DFT results

TiGe (Imm2, no. 44) (constrained to the SnGe lattice) was studied in r2SCAN, where its calculated band gap equals 0.00 eV.
NaSe (P-1) (on the lattice of NaS) was studied in HSE06, where its calculated band gap equals 1.83 eV.
Within HSE06+D3, montroydite (mercury monoxide) (Pnma, no. 62) ([100]–[001] shear strain: +3.38%) (remark: doubtful: two programs disagree under rVV10) is found to have a calculated band gap of 2.59 eV. Measurements on unstrained HgO (montroydite, Pnma) find a band gap of 1.9 eV.
Within LAK, Sn4SeS3 (Cm, no. 8) is found to have a calculated band gap of 0.64 eV. In experiments on SnS0.75Se0.25 (alloy, orthorhombic, Pnma), the smallest direct gap is 1.2 eV (film, UV-Vis transmission).